C5H4O2 (Pna21): theory against experiment

Volume: calculated: r²SCAN+rVV10 9.49 Å³/atom | measured: 10.04 Å³/atom (150 K, diffraction)